PET-OMAD-S (machine-learned potential) predicts that calcium iridium gallium silicide (CaIrGaSi) (R3m, no. 160) has a V/N of 19.4 Å3/atom. SevenNet-l3i5 (machine-learned potential) gives Ba4Zr3PbO12 (Im-3m) (+1.6% uniaxial strain along [111], other dimensions held) (remark: without LO-TO splitting) a highest optical phonon frequency at Γ of 715 1/cm. r2SCAN meta-GGA predicts that SrCuSeF (P4/nmm, no. 129) (+2% uniaxial strain along [110], other dimensions held) has an elastic strain energy of 2.211 meV atom⁻¹ and a uniaxial stress σ (positive in tension) of 1.902 GPa. SevenNet-0 (machine-learned potential) gives intermetallic Ta2Ti3Ir (R-3m, no. 166) a V/N of 17.1 Å3/atom. HSE06 hybrid DFT gives beta-MoGe2 (I4/mmm, no. 139) (-3.6% uniaxial strain along [100], other dimensions held) a lowest ω_opt(Γ) (< 0 if imaginary) of 208.6 1/cm. PET-MAD-S 1.6+D3(BJ) (machine-learned potential) gives ZrSiO4 (I4_1/amd, no. 141) a V/N of 10.9 Å3/atom. As measured, ZrSiO4 (I41/amd) has a volume of 10.95 Å³/atom (diffraction). PBEsol on HSE06 bands + spin-orbit coupling predicts that LiScPtSn (F-43m) (+1% biaxial strain in the (001) plane) has a one-third of the trace of the electron mobility tensor at room temperature of 23.68 cm2/V·s, an electron mobility μ_n (avg. in strained plane, T = 300 K) of 27.76 cm2/V·s, an electron mobility μ_⊥ (perpendicular to the strained plane, T = 300 K) of 15.51 cm2/V·s, a Tr(μ_h)/3 at room temperature of 160.1 cm2/V·s, a mean in-plane hole mobility at room temperature (plane of strain) of 157.9 cm2/V·s and a hole mobility μ_h normal to the plane of strain at room temperature of 164.5 cm2/V·s. DFT-LDA predicts that intermetallic Ti5Al2 (C2/m, no. 12) has a density of electronic states g(E) within roughly 0.2 eV on either side of the Fermi level of 1.023 states/eV per atom. HSE06 hybrid DFT gives Cu3AsS4 (P-43m, no. 215) (+0.8% biaxial strain in the (001) plane) (remark: doubtful) a computed energy band gap of 0.37 eV. Experimentally, unstrained Cu3AsS4 (phase not stated) has a band gap of 1.24 eV (298 K). DFT (PBEsol) gives AgPdAl2 (Fm-3m) a room-temperature resistivity of 7.6 μΩ cm. r2SCAN meta-GGA gives Ti4GaC2As (P-6m2, no. 187) a V/N of 13.5 Å3/atom. PET-MAD-S 1.6 (machine-learned potential) predicts that potassium cadmium tin sulfide (K2CdSnS4) (I-42m, no. 121) (+0.5% biaxial strain in the (110) plane) has a V/N of 25.7 Å3/atom. HSE12s predicts that intermetallic ZrIrCuAl (F-43m, no. 216) has a density of electronic states g(E) within roughly 0.2 eV on either side of the Fermi level of 0.631 states/eV per atom, a mean Fermi speed of 3.957 10⁵ m/s, a polycrystalline shear modulus in the Voigt-Reuss-Hill approximation of 40.11 GPa, a Young's modulus (Voigt–Reuss–Hill average) of 111.9 GPa, a C11 of 220.9 GPa and a C12 of 156.2 GPa. optB88-vdW predicts that fcc YH2 has a V/N of 11.5 Å3/atom. In experiments on YH2 (Fm-3m), the volume is 11.71 Å³/atom (diffraction). r2SCAN meta-GGA gives lithium strontium phosphide (LiSrP) (P6_3/mmc, no. 194) an onset energy of strong light absorption (abs. coeff. 10/μm) of 2.598 eV, a power reflection coefficient at 589 nm of 27.93 %, a real part of the complex refractive index at 589 nm of 3.228, an imaginary part of the refractive index at 589 nm of 0.202, a real part of the complex refractive index at 193 nm of 1.831 and an imaginary part of the refractive index at 193 nm of 1.962. r2SCAN meta-GGA gives Ga2B2N3As (Cm, no. 8) a formation energy of -0.30 eV per atom. HSE06 hybrid DFT predicts that RbTlHgS2 (P2/c) has a conduction-band effective mass of 0.62 m0. vdW-DF-cx gives intermetallic Ti4Fe (I4/m, no. 87) a V/N of 15.0 Å3/atom. DFT (PBEsol) gives intermetallic Ni2PtAg3Bi6 (R-3, no. 148) a lowest ω_opt(Γ) (< 0 if imaginary) of 54.29 1/cm. r2SCAN meta-GGA gives Cu2Ga2SeS3 (C2, no. 5) a formation energy of -0.69 eV per atom. DFT-LDA predicts that yttrium chromium fluoride (YCrF6) (Fm-3m, no. 225) has a max. atomic spin moment m_s of 2.764 μ_B. HSE06 hybrid DFT predicts that ScHf3O2S2 (P3m1, no. 156) (on the lattice of ScHf3C2S2) has a density of electronic states g(E) within roughly 0.2 eV on either side of the Fermi level of 0.477 states/eV per atom. DFT-LDA gives titanium nitride (Ti4N5) (I4/m, no. 87) a formation energy of -1.99 eV per atom. DFT-LDA predicts that intermetallic BaSrCu (I4mm, no. 107) has a density of electronic states g(E) within roughly 0.2 eV on either side of the Fermi level of 0.957 states/eV per atom and a mean Fermi speed of 3.506 10⁵ m/s.